Simulation summary

mBEEF run on CdCuAgSiTe4 (I-4, no. 82), biaxial ε∥ = +1%, (110) plane finished: volume per atom = 29.9 Å^3/atom
r²SCAN+D3(BJ) run on AlLuBr2Cl4 (P1, no. 1) (remark: doubtful) finished: conduction-band effective mass = 1.18 m0
DFT (LDA) run on Sc-Pt-Zn compound ScPt2Zn (I4/mmm, no. 139), -2.25% strain applied along the [100] axis finished: density of states within about 0.2 eV of the Fermi energy = 0.291 states/eV per atom, mean Fermi velocity ⟨vF⟩ = 7.333 10⁵ m/s, E_strained − E_unstrained = 3.537 meV per atom, uniaxial stress (+ tensile, − compressive) = -3.054 GPa
HSE12s run on Ca-Sc compound CaSc3 (P-6m2, no. 187) finished: calculated band gap = 0.00 eV
DFT-PBEsol run on Ag2Sr2SeTeF2 (P4mm, no. 99) finished: bulk modulus B = 57 GPa
AM05 run on TaPt3 (Fmmm) finished: density of states within about 0.4 eV of the Fermi energy = 0.447 states/eV per atom
vdW-DF-cx run on SiTe2 (Ibam, no. 72) finished: lowest zone-center optical phonon frequency (negative if imaginary) = 69.28 cm⁻¹
DFT-HSE06 run on Ta3V2W (Cmmm) finished: bulk modulus B = 221 GPa
DFT-r2SCAN run on Zr-Hf-Sn compound ZrHfSn (P4/nmm, no. 129) finished: mass density = 9.469 g cm⁻³, mean nearest-neighbor separation = 2.950 Å, lattice parameter a = 4.143 Å, unit cell dimension c = 7.936 Å, avg. NN distance at the Hf site (8 neighbors) = 2.974 Å
DFT-PBEsol run on nickel gallium oxide (NiGaO3) (P6_3/mmc, no. 194), biaxial ε∥ = -1%, (11-20) plane finished: density of states within about 0.2 eV of the Fermi energy = 0.254 states/eV per atom, spin polarization P close to the Fermi level = 98.64 %, largest atomic spin magnetic moment = 0.762 μB, E_strained − E_unstrained = 1.400 meV per atom, avg. in-plane stress (+ = tension) = -2.353 GPa
optB88-vdW run on Ga2InB2As5 (Imm2, no. 44) finished: direction-averaged hole mass mh (harmonic mean) = 0.089 m0
DFT-PBEsol run on Cu2ScAlS3Se (P1) finished: θD from the mean sound velocity = 273.8 K
r²SCAN+SOC run on ZnAg2SiS2Se2 (Fmm2, no. 42) finished: volume per atom = 22.4 Å^3/atom
DFT-PBEsol run on Na2CdI4 (Cmmm) finished: volume per atom = 36.0 Å^3/atom
PET-MAD-S 1.6 (machine-learned potential) run on sodium cadmium tin chloride (Na2CdSnCl6) (R3, no. 146) finished: modulus of rigidity (Hill average) = 9.81 GPa, isotropic Young's modulus in the Voigt–Reuss–Hill (VRH) scheme = 26.39 GPa, elastic modulus C11 = 40.00 GPa, elastic modulus C12 = 21.74 GPa, elastic modulus C13 = 23.21 GPa, elastic modulus C33 = 39.20 GPa
DFT-PBEsol run on copper thallium selenide (CuTlSe2) (I-42d, no. 122) finished: volume per atom = 25.2 Å^3/atom; vs observed: volume = 24.81 Å³/atom (diffraction)
DFT-PBEsol run on hafnium copper hydride (Hf2CuH2) (I4/mmm, no. 139) finished: density of states within about 0.2 eV of the Fermi energy = 0.634 states/eV per atom, modulus of rigidity (Hill average) = 48.96 GPa, isotropic Young's modulus in the Voigt–Reuss–Hill (VRH) scheme = 132.3 GPa, elastic modulus C11 = 196.8 GPa, elastic modulus C12 = 111.7 GPa, elastic modulus C13 = 128.9 GPa
MACE-MPA-0 (machine-learned potential) run on Cr-Fe-Ir compound CrFe2Ir9 (P-3m1, no. 164) finished: heat of formation = -0.10 eV per atom
MACE-MPA-0 (machine-learned potential) run on ordered OsAl0.5In0.5O4 (P-1, no. 2) finished: polycrystalline shear wave velocity = 3.096 km s⁻¹, θD from the mean sound velocity = 462.3 K
PET-OMat-S (machine-learned potential) run on IrPtCu2Al4 (P3m1) finished: modulus of rigidity (Hill average) = 48.57 GPa, isotropic Young's modulus in the Voigt–Reuss–Hill (VRH) scheme = 131.1 GPa, elastic modulus C11 = 225.9 GPa, elastic modulus C12 = 118.4 GPa, elastic modulus C13 = 91.58 GPa, elastic modulus C33 = 252.3 GPa
DFT-PBEsol run on niobium oxide (Nb2O5) (C2/m, no. 12) finished: total (electronic + ionic) dielectric constant = 30.0; vs observed: Nb2O5 (amorphous): static permittivity = 41.4 (ac value)
DFT-r2SCAN run on VPt (Cmmm) finished: heat of formation = -0.57 eV per atom
DFT (LDA) run on Mg2CrSO8 (Amm2) (remark: doubtful) finished: conduction-band effective mass = 2.49 m0
DFT-PBEsol run on zinc indium lead chloride (ZnIn2PbCl6) (R3, no. 146) finished: conduction-band effective mass = 0.44 m0
DFT-HSE06 run on ordered BeSe0.4Te0.6 (I-4m2, no. 119) finished: calculated minimum direct energy gap = 2.696 eV, direction-averaged hole mass mh (harmonic mean) = 0.330 m0
DFT-HSE06 run on NiZrF6 (Fm-3m) finished: lattice parameter a = 8.020 Å, mass density = 3.398 g cm⁻³, mean nearest-neighbor separation = 2.005 Å, minimum first-shell distance around Zr = 2.006 Å, maximum first-shell bond length around zirconium = 2.006 Å
DFT-r2SCAN run on sodium copper gallium fluoride (Na2CuGaF6) (C2/m, no. 12), with the lattice vectors of Ag2CuGaF6 finished: lowest zone-center optical phonon frequency (negative if imaginary) = 22.52 cm⁻¹, mean clamped-ion dielectric constant = 2.163, mean long-wavelength refractive index = 1.471
PET-MAD-S 1.6 (machine-learned potential) run on ordered In0.75Ga0.25P0.75As0.25 (Cm, no. 8), biaxial ε∥ = +1.2%, (001) plane finished: volume per atom = 25.3 Å^3/atom
OFR2 run on MgAuPtAl (F-43m) finished: volume per atom = 15.4 Å^3/atom
DFT-r2SCAN run on Li2KPO3S (Cm, no. 8) finished: total (electronic + ionic) dielectric constant = 8.0
PBEsol+D3 run on Na5PS (P4/mmm, no. 123) finished: volume per atom = 21.0 Å^3/atom
DFT-r2SCAN run on CsRbK2ZnAs2 (R3m) (remark: without LO-TO splitting) finished: top zone-centre optical mode = 330 cm⁻¹